DFT results

| compound | symmetry | expt. | functional | mean atomic volume [Å³ per atom] |
|---|---|---|---|---|
| PdNi2P | Cmcm | - | r2SCAN+rVV10 | 12 |
| LiSeAsS | Cm | - | r2SCAN meta-GGA | 21 |
| Ir4Ni4Pd | No. 139 | - | r2SCAN+rVV10 | 13 |
| BaMnAlIn2 | P4/mmm | - | r2SCAN+rVV10 | 25 |
| BiIrP | No. 14 | - | DFT (PBEsol) | 20 |
| CsCuF3 | I4/mcm | - | PET-MAD-S 1.6 (machine-learned potential) | 16 |
| Sb2Se4Te | No. 12 | - | SevenNet-l3i5+D3(BJ) (machine-learned potential) | 31 |
| AgO7Se2Ta | No. 63 | volume = 13.96 Å³/atom (293 K, diffraction) | HSE06+D3 | 14 |
| Al2Au2Sr | No. 139 | - | r2SCAN meta-GGA | 21 |
| Ag3Al2O6Sc | No. 12 | - | MACE-MPA-0+D3(BJ) (machine-learned potential) | 12 |
| GaNi2Sc2Si | No. 12 | - | PET-OMat-S (machine-learned potential) | 15 |
| AgCu2 | No. 151 | - | r2SCAN meta-GGA | 13 |
| Se2Te2TiZr | No. 10 | - | r2SCAN+D3(BJ) | 27 |
| Cu2GaBSe3S | Pm | - | r2SCAN meta-GGA | 19 |
| BeMg3S4 | I-42m | - | HSE06 hybrid DFT | 20 |
| Cs2PtH4 | P42/mnm | - | DFT (PBEsol) | 23 |